r²SCAN+rVV10 gives Ta2Se (P4/nmm) a density of states within about 0.2 eV of the Fermi level of 0.517 states/eV per atom.

DFT (PBE) gives tetragonal Ba2CoNbO6 (P4/mmm) a density of states within about 0.2 eV of the Fermi level of 0.289 states/eV per atom and a largest spin moment on one atom of 2.385 μB.

DFT-LDA gives orthorhombic ordered Hf0.5Zr0.5Si2 (F222) a calculated band gap of 0.00 eV.

DFT (PBEsol) gives cubic NdVO3 (Pm-3m) (pressure: 4.5 GPa) a volume of 10.8 Å³ per atom. When NdVO3 (Pm-3m) at ambient pressure is measured, the volume is 11.77 Å³/atom (diffraction).

MACE-MPA-0 (machine-learned potential) predicts that InGaAlP3 (Cm) (remark: without LO-TO splitting) has a highest zone-center phonon of 404 cm⁻¹.

DFT (PBEsol) gives cubic PbMgFeH6 (F-43m) an electron effective mass of 0.77 electron masses.

DFT (PBE) predicts that orthorhombic Ni3Cu3Sn2 (Amm2) (-2.4% biaxial strain parallel to (100)) has a volume of 13.4 Å³ per atom.

DFT (PBE) gives KInTe2 (I4/mcm) (+3% biaxial strain in the (110) plane) a volume of 37.9 Å³ per atom. Measurements on unstrained KInTe2 (I4/mcm) find a volume of 33.53 Å³/atom (diffraction).